First-principles data

cubic NiLi₂H₆ (Fm-3m, cubic) was studied in DFT-HSE06, where its calculated smallest valence-to-conduction band separation at the same k-point equals 5.07 eV and its calculated SOC-corrected band gap equals 3.27 eV.

Within DFT-r2SCAN, tetragonal RhRuLaP₂ (I-4m2, tetragonal) (remark: metallic, and in good metals electrons carry most of the heat) is found to have a bulk-to-shear modulus ratio of 2.39, a P-wave velocity VP of 5.19 km/s, a vt of 2.69 km/s, an average sound velocity of 3.01 km/s, a Debye temperature θD of 343 K and an amorphous limit of the lattice thermal conductivity of 0.86 W/m·K.

Within r2SCAN+rVV10, monoclinic NpAc₂Tl₃Te₆ (C2/m, monoclinic) is found to have a magnetization M of 0.3 Bohr magnetons per atom.

Within DFT-r2SCAN, LaIrAs (P63/mmc) is found to have an average interband contribution to Im(ε) in the 800–2500 nm range of 25.

Within DFT-r2SCAN, monoclinic CuSrN (C2/c, monoclinic) is found to have an electron effective mass for density of states calculations of 0.27 mₑ, a conduction band effective density of states Nc at 300 K of 3.6e+18 cm^-3, an energy separation between the two lowest conduction bands of 0.31 eV, a hole mass of 2.3 mₑ, a hole DOS mass mdh of 3.2 mₑ and a Nv at 300 K of 1.4e+20 cm^-3.

Within DFT-r2SCAN, Ag6MoF12 (R-3) is found to have a bulk modulus B0 of 41 GPa.

orthorhombic RuCrV₄ (Cmmm, orthorhombic) was studied in DFT-r2SCAN, where its number of electrons in occupied 3d states per V atom equals 3.9, its occupied V 3d band centre relative to EF equals -1.79 eV, its number of electrons in occupied 3d states per Cr atom equals 5.3, its occupied Cr 3d band centre relative to EF equals -1.54 eV, its number of electrons in occupied 4d states per Ru atom equals 7.3 and its occupied Ru 4d band centre relative to EF equals -3.41 eV.

Within DFT-r2SCAN, tetragonal GaSc₂YO (P4/mmm, tetragonal) is found to have a Drude plasma frequency of 3.79 eV, an rms Fermi velocity ⟨v_F²⟩^(1/2) of 3.83 ×10⁵ m/s, an interconnect figure of merit ρλ of 13.3 ×10⁻¹⁶ Ω m², a minimum plasma frequency of 3.73 eV, a maximum plasma energy ħω_p of 3.88 eV and a ρ0λ along the best axis of 13.2 ×10⁻¹⁶ Ω m².

Within DFT-r2SCAN, monoclinic Al₆Ga₂Zr (C2/m, monoclinic) is found to have an average partial charge on zirconium by Bader partitioning of 1.03 e, an average partial charge on gallium by Bader partitioning of -0.87 e and an average partial charge on aluminum by Bader partitioning of 0.12 e.

Within r2SCAN+U, CoFe3Cr2(PO4)6 (R3) is found to have a number of electrons in occupied 3p states per P atom of 1.0, a DOS-weighted average of E − E_VBM over occupied P 3p states of -5.21 eV, a number of electrons in occupied 2p states per O atom of 5.1 and a DOS-weighted average of E − E_VBM over occupied O 2p states of -2.99 eV.

monoclinic Rb₂CmTe₃O₁₂ (C2/m, monoclinic) was studied in DFT-r2SCAN, where its hole effective mass at 13° from the a* axis equals 11 mₑ, its hole effective mass at 13 degrees from the crystallographic c direction equals 22 mₑ and its hole effective mass along the b axis equals 30 mₑ.

hexagonal InPdCe (P-62m, hexagonal) was studied in DFT-r2SCAN, where its shortest Pd–In bond length equals 2.80 angstrom and its shortest Ce–Pd bond length equals 3.09 angstrom.

trigonal Zr₉O₂N₄ (P-3c1, trigonal) was studied in DFT-r2SCAN, where its interband imaginary permittivity ε″ at 0.5 eV equals 41, its interband imaginary permittivity ε″ at 0.75 eV equals 31, its interband imaginary permittivity ε″ at 1 eV equals 27, its interband imaginary permittivity ε″ at 1.25 eV equals 22, its interband imaginary permittivity ε″ at 1.5 eV equals 21 and its interband imaginary permittivity ε″ at 2 eV equals 14.

wurtzite ammonium fluoride was studied in r2SCAN+rVV10, where its mean atomic volume equals 10 Å^3/atom. When it is measured, the volume is 10.17 Å³/atom (diffraction).

La7OsBr12 (R-3) was studied in r2SCAN+rVV10 shifted to the HSE06 gap, where its n⊥c (λ = 589 nm) equals 2.31 and its c-axis refractive index at 589 nm equals 2.12.

Tl5MnBr8 (C2) was studied in DFT-HSE06, where its calculated energy gap equals 1.6 eV.

cubic In₇Ir₃ (Im-3m, cubic) was studied in DFT-r2SCAN, where its formation enthalpy equals -0.3 eV per atom.

orthorhombic RhKGeO₄ (Imma, orthorhombic) was studied in DFT-r2SCAN, where its mean atomic volume equals 12 Å^3/atom.

Within r2SCAN shifted to the HSE06 gap, Sc11Sb3O24 (P1) is found to have a direct absorption onset at α = 1 μm⁻¹ of 4.80 eV, a calculated absorption onset relative to the band gap of 0.08 eV, a direct absorption onset at α = 10 μm⁻¹ of 6.07 eV, a direct contribution to the absorption coefficient at 589 nm of 0.00 per μm and an ideal solar cell efficiency for a 0.5 μm thick absorber with direct absorption only of 0.0 %.

triclinic C₁₂H₁₂Br₃N₂Sb (P-1, triclinic) was studied in r2SCAN+rVV10, where its G-modulus equals 6.1 GPa, its E equals 16.1 GPa, its Poisson's ratio σ equals 0.33, its volumetric mass density equals 2.40 g cm⁻³, its bulk modulus under hydrostatic loading equals 11.0 GPa and its universal elastic anisotropy index equals 13.

Within DFT-r2SCAN, orthorhombic barium stannate (BaSnO₃) (Pnma, orthorhombic) is found to have a convex hull distance ΔE_hull of 174 meV per atom, a cohesive energy Ec of 5.05 eV per atom, a volumetric mass density of 5.52 g cm⁻³ and a ΔEf with SOC of -2.285 eV per atom. As measured, BaSnO3 (cubic, Pm-3m) has a density of 7.24 g/cm³ (298 K).

Within r2SCAN+rVV10 shifted to the HSE06 gap, monoclinic FrIBr₆ (C2/m, monoclinic) is found to have a RI at 589 nm (vibration direction 29° from a) of 2.35, a refractive index along the b axis at 589 nm of 3.90 and a refractive index (589 nm, 45° from c) of 4.91.

monoclinic Zn₃TeS₂ (Cc, monoclinic) was studied in DFT-r2SCAN, where its electron effective mass for density of states calculations equals 0.17 mₑ, its conduction band effective density of states Nc at 300 K equals 1.7e+18 cm^-3, its energy separation between the two lowest conduction bands equals 0.80 eV, its hole mass equals 0.65 mₑ, its hole DOS mass mdh equals 1.0 mₑ and its Nv at 300 K equals 2.6e+19 cm^-3.

monoclinic Zn₂Au₄Sr₃ (C2/m, monoclinic) was studied in DFT-r2SCAN, where its average volume of strontium atoms by Bader partitioning equals 19.3 Å3, its average volume of gold atoms by Bader partitioning equals 31.4 Å3 and its average volume of zinc atoms by Bader partitioning equals 18.5 Å3.